NbInF₈ (space group P2₁)
functional: r2SCAN+rVV10
calculated density: 3.67 g/cm³
decomposition energy (negative if stable): 25 meV/atom
atomization energy per atom: 4.78 eV/atom

BaTcO3 (space group Pm-3m)
functional: DFT-PBEsol
compression modulus: 190 GPa

Zn4AsTeSeI (space group I-4)
functional: SCAN
magnetic moment: 0.00 μ_B/atom

Ga₂B (space group P1̄)
functional: DFT-r2SCAN
formation enthalpy: 0.09 eV/atom

BiAuK₂ (space group Cmcm)
functional: HSE06 with spin-orbit coupling
relative weight of the Rashba component in the HSE06 conduction-band-edge spin texture: 0.00 %
ΔE_valley (VBM, HSE06): 0.000 meV
HSE06+SOC band gap indirectness (E_dir − E_g): 0.24 eV

Sn₂SbO₆ (space group P2₁/c)
functional: r2SCAN+rVV10
atomic volume: 12.3 Å3/atom

RhOCl (space group P6₃mc)
functional: DFT-r2SCAN
compression modulus: 42 GPa

Y₂Ge (space group Amm2)
functional: DFT-r2SCAN
formation enthalpy: -0.75 eV/atom

ScC3N5 (space group P1)
functional: r2SCAN+rVV10
calculated density: 1.89 g/cm³
decomposition energy (negative if stable): 51 meV/atom
atomization energy per atom: 6.21 eV/atom
electronic DOS g(E_F): 0.00 per eV per atom

CuCrS₂ (copper chromium disulfide) (space group R3m), (101̄7)-oriented surface
functional: DFT-r2SCAN
remark: may be polar
specific surface energy: 0.79 J/m²

Sn₂AlCu (space group P2₁)
functional: DFT-r2SCAN
atomic volume: 24.1 Å3/atom

BaFe₂O₃(OH)₂·7H₂O (space group P1̄)
functional: r2SCAN+U+rVV10
atomic volume: 9.3 Å3/atom

NbCuO₃ (space group R3c)
functional: r2SCAN+U
calculated density: 6.08 g/cm³
decomposition energy (negative if stable): 53 meV/atom

MgB₄ON₄ (space group P3m1)
functional: DFT-r2SCAN
atomic volume: 6.5 Å3/atom

VSnF₄ (space group P6₃/mmc)
functional: r2SCAN+U+rVV10
remark: the magnetic order is undecided
largest local moment: 1.58 μ_B
saturation magnetic polarisation J_s: 0.00 T
absolute spin polarisation at the Fermi level: 0.00 %
magnetic energy difference ΔE = E_other − E_FM (lowest-energy other order): 0.0 meV per magnetic atom

NaSbO3 (space group Fd-3m)
functional: DFT-r2SCAN
shear modulus G: 83 GPa
tensile modulus: 204 GPa

CrVGe₂ (space group C2/m)
functional: DFT-r2SCAN
atomic volume: 15.9 Å3/atom

ThC (space group P-3m1)
functional: DFT-r2SCAN
calculated density: 10.62 g/cm³
decomposition energy (negative if stable): 37 meV/atom
atomization energy per atom: 7.15 eV/atom
electronic DOS g(E_F): 0.63 per eV per atom
experimental value: ThC (Fm-3m): cohesive energy = 1435 kJ/mol (heats of formation); ThC (NaCl type, Fm-3m): density = 10.67 g/cm³ (X-ray density)

Ge₃O₅ (space group P2₁/c)
functional: DFT-r2SCAN
formation enthalpy: -1.64 eV/atom

Be₃SiO₄ (space group C222)
functional: AFQMC on cohesion (against r2SCAN)
change in cohesive energy on going from DFT to auxiliary-field QMC: -0.10 eV/atom

VPO5 (space group Pmmn)
functional: DFT-r2SCAN
atomic volume: 13.6 Å3/atom
experimental value: VPO5 (Pnma): volume = 11.87 Å³/atom (diffraction)

Ru₂OBr₂Cl₄ (space group C2/m)
functional: r2SCAN+rVV10
calculated density: 4.34 g/cm³
atomization energy per atom: 3.43 eV/atom

AgF₂ (silver difluoride) (space group Cmce)
functional: DFT-r2SCAN
atomic volume: 13.9 Å3/atom
experimental value: AgF2 (Pbca): volume = 13.59 Å³/atom (diffraction)

MoLaN₃ (space group C2/c)
functional: DFT-PBEsol
calculated density: 5.78 g/cm³
decomposition energy (negative if stable): 52 meV/atom